{"formula": "chalcopyrite AgAlS2", "sg": "I-42d", "xc": "AM05", "calculated band-gap energy [eV]": 1.9, "experiment": "band gap = 3.13 eV (single crystal, room-temperature gap)"}
{"formula": "Ta2Mo3VC3", "sg": "P3m1", "xc": "BEEF-vdW", "calculated band-gap energy [eV]": 0.0}